DFT results

Formula	Symmetry	System	Method	Remark	Result	experiment
Nb<sub>6</sub>Pt<sub>3</sub>CuNi<sub>2</sub>	C2/m	at 5 GPa	r²SCAN-L	-	density of electronic states g(E) within roughly 0.4 eV on either side of the Fermi level 0.684 states/eV per atom	-
Sc4AlGa3	Cm	-	DFT (PBEsol)	-	density of electronic states g(E) within roughly 0.4 eV on either side of the Fermi level 0.897 states/eV per atom; frequency of the highest optical mode at Γ in the computed cell 343.8 cm-1	-
manganese mononitride	I4/mmm	-	DFT (PBEsol)	-	density of electronic states g(E) within roughly 0.4 eV on either side of the Fermi level 0.541 states/eV per atom; largest local magnetic moment (spin contribution) 2.758 μB	MnN (theta-MnN, tetragonally distorted NaCl type, I4/mmm): ordered moment = 3.3 μB (for Mn, 300 K, neutron powder diffraction)
layered LiMoO<sub>2</sub>	R-3m	-	PBEsol+SOC	-	density of electronic states g(E) within roughly 0.4 eV on either side of the Fermi level 0.246 states/eV per atom	-
InGa5NPSb4	Pmm2	-	SG4	-	density of electronic states g(E) within roughly 0.4 eV on either side of the Fermi level 0.087 states/eV per atom	-
TiNbCu<sub>4</sub>	Immm	-	GAM	-	density of electronic states g(E) within roughly 0.4 eV on either side of the Fermi level 0.543 states/eV per atom	-
BaSrCu<sub>3</sub>O<sub>5</sub>	Amm2	-	DFT (r2SCAN)	-	density of electronic states g(E) within roughly 0.4 eV on either side of the Fermi level 0.262 states/eV per atom; frequency of the highest optical mode at Γ in the computed cell 601.3 cm-1; Sr<sub>2</sub>Cu<sub>3</sub>O<sub>5</sub>–Ba<sub>2</sub>Cu<sub>3</sub>O<sub>5</sub> mixing energy (Cmmm endmembers as reference) 14.82 meV per atom	-
Rh<sub>2</sub>NiAl<sub>3</sub>	P4/mmm	-	optB86b-vdW	-	density of electronic states g(E) within roughly 0.4 eV on either side of the Fermi level 0.391 states/eV per atom	-
Y<sub>4</sub>HfZrN<sub>6</sub>	C2/m	-	TM	-	density of electronic states g(E) within roughly 0.4 eV on either side of the Fermi level 0.192 states/eV per atom	-
rock-salt HfN	Fm-3m	-	DFT-LDA	-	density of electronic states g(E) within roughly 0.4 eV on either side of the Fermi level 0.286 states/eV per atom	-
ZrMoTiTe<sub>6</sub>	R3	-	rVV10	-	density of electronic states g(E) within roughly 0.4 eV on either side of the Fermi level 0.572 states/eV per atom; spin polarization near the Fermi level 1.09 %; G<sub>Hill</sub> 18.03 GPa; VRH-averaged elastic modulus E 45.38 GPa; frequency of the highest optical mode at Γ in the computed cell 233.6 cm-1; largest local magnetic moment (spin contribution) 1.284 μB	-
MnIn	Pm-3m	-	WC	not the ground state	density of electronic states g(E) within roughly 0.4 eV on either side of the Fermi level 1.161 states/eV per atom; largest local magnetic moment (spin contribution) 3.174 μB	-
V<sub>4</sub>WRu	P4/mmm	-	rMS-RPBEl	-	density of electronic states g(E) within roughly 0.4 eV on either side of the Fermi level 0.710 states/eV per atom	-
TaGa<sub>2</sub>Al<sub>3</sub>	P-4m2	-	vdW-DF-cx	-	density of electronic states g(E) within roughly 0.4 eV on either side of the Fermi level 0.414 states/eV per atom	-
Ge<sub>2</sub>Si<sub>3</sub>C<sub>2</sub>	R3m	at 6 GPa	r²SCAN+SOC	-	density of electronic states g(E) within roughly 0.4 eV on either side of the Fermi level 0.140 states/eV per atom	-
η-AuSn<sub>4</sub>	Ccce	-	TASK	-	density of electronic states g(E) within roughly 0.4 eV on either side of the Fermi level 0.370 states/eV per atom	-